crystal, symmetry, case, method, remark, result, observed
Ga3AlPAs3, Pmm2, -3% uniaxial strain along [100], PBEsol, -, calculated lowest direct bandgap 0.833 eV, -
Cl₆Cs₂HgPb, Fm-3m, uniaxial strain ε = -1.2% along [111], HSE06, -, calculated lowest direct bandgap 3.157 eV; directionally averaged hole effective mass (harmonic mean) 0.474 m0; energy relative to the unstrained structure 0.425 meV atom⁻¹; stress along the uniaxial loading direction (positive for tension) -0.277 GPa, -
PbIn2SnO6, R-3, at 6 GPa, HSE06, -, calculated lowest direct bandgap 3.026 eV, -
AsBrS, P-1, -, MN15, "doubtful: the cells may differ in a second way, such as a distortion that only some of them made, so their differences needn't come from the stated change", calculated lowest direct bandgap 3.558 eV, -
WSBr₄ (tungsten thiotetrabromide), P-1, at 2 gigapascals, r2SCAN+D3(BJ), -, calculated lowest direct bandgap 1.493 eV, -
CSe₂ (carbon diselenide), P4₂/mnm, -, HSE06, -, calculated lowest direct bandgap 2.939 eV, -
stibnite antimony sulfide, Pnma, -, Hartree-Fock, -, calculated lowest direct bandgap 6.930 eV, "smallest direct gap = 1.72 eV (single crystal, optical absorption)"
GeInS₃, C2/m, at 1.5 gigapascals, GW (G0W0 from HSE06), -, calculated lowest direct bandgap 2.394 eV, -
BaGeLi₂S₃Se, Cm, -, PBEsol, -, calculated lowest direct bandgap 1.751 eV, -
C₅H₅N₃O, P-1, at 8 gigapascals, revPBE0, -, calculated lowest direct bandgap 4.197 eV, -
Pb₅SeSnTe₅, Pm, -, HSE06, -, calculated lowest direct bandgap 0.725 eV, -
C₆H₁₆Cu₂N₂O₁₂, P-1, at 1.5 gigapascals, DD-RSH-CAM, -, calculated lowest direct bandgap 1.392 eV, -
Ga₂O₆PtSr, R-3, -, PBEsol, -, calculated lowest direct bandgap 2.709 eV, -
Pb4H6Cl10Si4, P-1, "-3.6% uniaxial strain along [100], other dimensions held", HSE06+D3(BJ), -, calculated lowest direct bandgap 3.004 eV, -
C₅FeO₅, C2/c, at 2 gigapascals, HSE06+D3, -, calculated lowest direct bandgap 4.821 eV, -
CdZn3S4, P-4m2, -, r2SCAN, -, calculated lowest direct bandgap 2.233 eV, "Cd0.25Zn0.75S (alloy, P63mc): band gap = 3.2 eV (film, optical absorption)"
CsCl-type barium sulphide, -, at 3 gigapascals, PBEsol+D3(BJ), -, calculated lowest direct bandgap 1.107 eV, "BaS (NaCl structure, Fm-3m) at ambient pressure: smallest direct gap = 3.94 eV (2 K, at X)"
Ga7P5Sb2, R3m, -, HSE06, -, calculated lowest direct bandgap 0.588 eV, -
In2AlGaSe6, R3m, +1.5% uniaxial strain along [11-20], r2SCAN+D3(BJ), -, calculated lowest direct bandgap 0.942 eV, -
C₆Cu₃LiNa₂, R32, -, N12-SX, -, calculated lowest direct bandgap 2.767 eV, -
MgCd2Hg2Se5, I-4m2, "+1.6% biaxial strain in the (001) plane, other dimensions held", MS-PBEl, -, calculated lowest direct bandgap 0.322 eV, -
GaIn₃P₃Sb, Cm, uniaxial strain ε = +1.5% along [010], HSE06, -, calculated lowest direct bandgap 0.365 eV, -
alpha-yttrium pyrosilicate, -, uniaxial strain ε = +0.5% along [001], PBEsol, -, calculated lowest direct bandgap 4.896 eV, -
SiCl2F3I, Cmce, at 0.5 GPa, optB88-vdW, -, calculated lowest direct bandgap 2.422 eV, -
SiSeS, Pm, -, HSE06+D3, -, calculated lowest direct bandgap 3.788 eV; energy relative to the Pbcm ordering with 33% unlike pairs 0.948 meV atom⁻¹, -
As2S3, P-1, +1.5% uniaxial strain along [010], PBEsol+D3, -, calculated lowest direct bandgap 2.099 eV, "unstrained As2S3 (phase not stated): smallest direct gap = 2.9 eV (single crystal, optical absorption and reflectivity)"
BaBi₄O₁₂Sr, C2/m, biaxially strained by -0.8% in the (001) plane, DSH, -, calculated lowest direct bandgap 3.831 eV, -
AlCsTe₂, Immm, at 8 gigapascals, DSH, -, calculated lowest direct bandgap 2.474 eV, -
InLaSeTe, R3m, -, HSE06, -, calculated lowest direct bandgap 1.856 eV, -
AsRhS, Pmn2₁, same cell size and shape as CoAsS, HSE06, -, calculated lowest direct bandgap 1.611 eV; median optical transition energy 4.643 eV, -
CH7Ga3O, P-1, -2.4% biaxial strain in the (010) plane, r2SCAN0, -, calculated lowest direct bandgap 4.692 eV, -
TiSiO₄ (titanium orthosilicate), I4₁/a, uniaxial strain ε = +4.5% along [110], r2SCAN, -, calculated lowest direct bandgap 2.713 eV, -